First-principles data

PBE gives a neutral Ga vacancy (site 2 of 3) in InGa3As2Sb2 [P3m1] (under +1.6% of biaxial strain in the (0001) plane, 32-atom cell) a highest spin moment of any atom of 0.062 μ_B.
PBEsol+D3(BJ) predicts that a neutral vacancy on the Se sublattice in orthorhombic CdHgSeTe [Pmm2] (supercell size: 32 atoms, reference: pure elements) (remark: doubtful: it includes the strain energy of another functional's geometry) has an E_f of 2.4 eV.
PBEsol gives magnesium monoxide a theoretical bandgap of 4.4 eV. As measured, it has a band gap of 7.8 eV.
LDA predicts that an isolated sheet of monoclinic WMoTe4 [C2/m] (2L) has an ionization potential of 4.9 eV.
PBE predicts that trigonal Cd2Hg2TeSe3 [P3m1] (remark: doubtful: it includes the strain energy of another functional's geometry) has an excess enthalpy over a mechanical mixture of P3m1 CdHgTe2 and P3m1 CdHgSe2 of 6.241 meV/atom.
PBE0@PBE gives the (010) surface of GeSe2 [Fdd2] (21.3 Å film) an ionization potential of 6.7 eV.
rSCAN gives an isolated sheet of InGaSTe (remark: doubtful) an ionization potential of 5.7 eV.
LDA gives L21 Ni2MnSn a magnetic moment of 0.9 μB per atom. Experimentally, it has a saturation moment per atom of 1 μB (L2_1 Heusler, 3 K, SQUID M(H) extrapolated from 7 T).
PBE gives the (100) surface of TaNbN [P4/nmm] (7.8 Å film) a mean density of states in a window of roughly ±0.2 eV centred on EF of 0.739 states/eV per atom.
r2SCAN predicts that a Mn substitutional in molybdenum (on 1 of 32 sublattice sites) has a mean density of states in a window of roughly ±0.4 eV centred on EF of 0.593 states/eV per atom, a spin polarisation of the electronic states near the Fermi level of 6.56 %, a total magnetic moment per cell of 3.242 μ_B and a highest spin moment of any atom of 3.413 μ_B.
PBEsol predicts that monoclinic Co6Ni2Si3Ge [Pm] has a formation energy from the elements of -0.5 eV atom⁻¹.
r2SCAN predicts that the neutral H interstitial in rhombohedral HfZrCN [R3m] (supercell size: 28 atoms, reference: pure elements) (remark: doubtful: it includes the strain energy of another functional's geometry) has an E_f of 1.5 eV.
PBE gives Ga substituting for Al in B2 NiAl [Pm-3m] (1 in 16) an energy of substitution of 0.6 eV.
WC gives the (100) surface of LaOs2Si2 [I4/mmm] (8.4 Å film) a mean density of states in a window of roughly ±0.2 eV centred on EF of 0.850 states/eV per atom.
SevenNet-0 (machine-learned potential) gives a neutral vacancy on the Pd sublattice (next to 2 Pd, 2 Pt and 6 Si) in monoclinic IrPtPd2Si4 [Pm] (supercell size: 32 atoms, reference: pure elements) an E_f of 1.4 eV.
SevenNet-0 (machine-learned potential) gives orthorhombic CoNi2Cu [Pmm2] (remark: without LO-TO splitting) a highest Γ-point phonon frequency of 246 cm-1.